Crystal; Space group; Case; Functional; Remark; V/N [Å3/atom]; measured
silica (SiO2); P6_322; -2.4% uniaxial strain along [0001]; non-SCC DFTB (tight binding); -; 14.6; unstrained SiO2 (P3221): volume = 12.58 Å³/atom (298 K, diffraction)
Al2Ti4CN; P-31m; -; PET-OMat-S (machine-learned potential); -; 13.6; -
C5As4; R3c; -; BEEF-vdW; -; 29.4; -
α′-InAg3; -; -; r²SCAN; -; 18.4; volume = 17.79 Å³/atom (diffraction)
SrNiPdAlSi; Pma2; -; GGA-PBEsol; -; 17.6; -
1T-MoS2; P-3m1; at 4 GPa; GFN1-xTB (tight binding); doubtful: it relaxed to a cell whose proportions differ from the given one's by over 8%; 16.8; MoS2 (R3m) at ambient pressure: volume = 17.68 Å³/atom (diffraction)
c-boron nitride; -; -; GGA-PBEsol; -; 5.9; volume = 5.91 Å³/atom (diffraction)
ordered TiSe2.5S0.5; Pm; -; r2SCAN+D3(BJ); -; 21.0; -
niobium gallium carbide (Nb3GaC2); P6_3/mmc; -; PET-OMAD-S (machine-learned potential); -; 13.2; -
barium antimonide (BaSb3); P2_1/c; -; r²SCAN; -; 37.4; -
Cd2Sn2PSb3; C2; -1.2% biaxial strain in the (001) plane; SOGGA; -; 30.9; -
Al4GaB3P8; Cm; -; GGA-PBEsol; -; 16.9; -